DFT results

crystal	symmetry	system	experiment	theory	remark	result
ZnCa	Pm-3m	(110)-oriented surface, 15.3 Å film	-	SevenNet-0 (machine-learned potential)	-	surface energy σ 0.49 J m⁻²
Ag4Al3GaTe8	P1	-	-	HSE06	-	ΔH_f -0.42 eV per atom
ScHf5N5	P-1	S substituting for N (site 1 of 3), 1 in 15	-	PBEsol	-	average DOS within approximately ±0.4 eV of the Fermi level 0.331 states/eV per atom
LiNaTe	Pnma	-	volume = 25.07 Å³/atom (diffraction)	r²SCAN	-	cell volume per atom 24.4 Å^3/atom
SnPb3Te4	R-3m	-	-	HSE06	-	computed largest spacing between adjacent energy levels near the Fermi level 0.946 eV; computed E_LUMO − E_HOMO 0.946 eV
PtRh4Mg5	P4/mmm	substitutional Pd on the Pt site, 1 in 4	-	HSE12	-	average DOS within approximately ±0.4 eV of the Fermi level 0.295 states/eV per atom
A-Gd2O3	-	substitutional Cl on the O site (4-fold site), 1 in 18	undoped Gd2O3 (Ia-3): band gap = 5.6 eV	HSE06	-	computed largest spacing between adjacent energy levels near the Fermi level 4.881 eV; computed E_LUMO − E_HOMO 0.000 eV; net μ_spin per cell 85 μB; maximum spin magnetic moment on a single atom 6.916 μB
TiHf3P4	P3m1	(11-20)-oriented surface, 7.2 Å film	-	HSE06	-	computed bandgap 0.00 eV
antifluorite K2Po	-	(111)-oriented surface, 19.1 Å film	-	PBEsol	-	E_vac − E_VBM 3.55 eV
SnZnO3	Pnma	-	-	LAK	doubtful: it includes the strain energy of another functional's geometry	ΔH_f -1.86 eV per atom
Cs2KRbTe4Se2	Cm	-	-	HSE06	-	cell volume per atom 43.0 Å^3/atom
GaZn2AgSe4	Pm	substitutional Co on the Ga site, 1 in 4	-	HSE06	doubtful: the moment doesn't fit the electron count, so bands are partly filled on this k-mesh	computed largest spacing between adjacent energy levels near the Fermi level 0.848 eV; computed E_LUMO − E_HOMO 0.000 eV; net μ_spin per cell 3.25 μB; maximum spin magnetic moment on a single atom 2.545 μB
MgGeNb2O8	Cm	neutral O monovacancy (site 4 of 8), 36-atom cell, from the pure elements	-	r²SCAN	-	formation enthalpy 6.00 eV
BeZn4S5	R3m	(11-20) surface, 5.6 Å film	-	r²SCAN	-	computed minimum direct band gap 3.096 eV
PdCo2Ti2	P4/mbm	-	-	EAM (force field)	-	elastic tensor component C44 72.85 GPa; ν_H 0.378; v_L (polycrystal) 5.044 km s⁻¹; polycrystalline shear wave velocity 2.235 km s⁻¹; Debye temperature from elastic wave velocities 305.2 K
Al3Zn5La2	C222	substitutional Ge on the Al site (5-fold site), 1 in 9	-	r2SCAN+SOC	-	average DOS within approximately ±0.4 eV of the Fermi level 0.384 states/eV per atom
Ba2CdAsP	Ima2	-	-	PBEsol	doubtful	direction-averaged hole mass m_h (harmonic mean) 0.456 mₑ
Cu3Ge	P63/mmc	(10-11)-oriented surface, 12.2 Å film	-	HSE06	doubtful: it includes the strain energy of another functional's geometry	surface energy σ 1.26 J m⁻²
Ag5Pt2	-	(100)-cut slab, about 9 Å thick ({310} on the underlying cubic axes), with Li for the outermost Ag	-	r²SCAN	-	work function φ 4.47 eV
ZnLaAsN	R3m	-	-	PET-OMat-S (machine-learned potential)	-	elastic tensor component C44 31.41 GPa; ν_H 0.353; v_L (polycrystal) 4.046 km s⁻¹; polycrystalline shear wave velocity 1.928 km s⁻¹; Debye temperature from elastic wave velocities 233.9 K
Ti2HfC	Cmmm	-	-	HSE06	-	average DOS within approximately ±0.2 eV of the Fermi level 0.510 states/eV per atom; Fermi-surface average of v_F 4.028 10⁵ m/s
Ta10Ga6N	P-31m	Ge substituting for Ga, 1 in 12	-	r2SCAN+SOC	doubtful: it includes the strain energy of another functional's geometry	substitution energy E_sub -0.27 eV
Cr2Te2BrI	Pmm2	sheet, 1 layer	-	rVV10	-	average DOS within approximately ±0.2 eV of the Fermi level 0.223 states/eV per atom; electron spin polarization in an energy window around E_F 74.32 %; maximum spin magnetic moment on a single atom 3.090 μB
SnCuCa	P-62m	(10-10)-oriented surface, 12.7 Å film	-	optB88-vdW	-	work function φ 2.49 eV
NbTeI3	P2/c	-	-	vdW-DF3-opt1	-	computed minimum direct band gap 0.461 eV
Ge2Se3	R-3m	substitutional Sb on the Se site (6-fold site), 1 in 21	-	r2SCAN+rVV10	-	average DOS within approximately ±0.4 eV of the Fermi level 0.381 states/eV per atom
Ga6Fe6Hf	Immm	neutral Fe monovacancy (site 2 of 2), 26-atom cell, from the pure elements	-	r²SCAN	-	formation enthalpy 1.77 eV
Ti5Ir3	P4/mmm	Mg substituting for Ti (site 3 of 3), 1 in 20	-	revTPSS	doubtful: it includes the strain energy of another functional's geometry	substitution energy E_sub 1.45 eV
InGa4Al3N8	Cm	neutral N vacancy (site 2 of 8), 32-atom cell, from the pure elements	-	HSE06	-	formation enthalpy 5.40 eV
C11b AlCr2	I4/mmm	substitutional Ta on the Cr site, 1 in 18	-	HSE06	-	substitution energy E_sub -0.28 eV
Pb2Tl2Se3	C2/m	(110)-oriented surface, 4.1 Å film	-	HSE06	-	E_vac − E_VBM 4.99 eV
BiSc5Se4	Immm	(001)-oriented surface, 9.7 Å film	-	SevenNet-0 (machine-learned potential)	-	surface energy σ 0.69 J m⁻²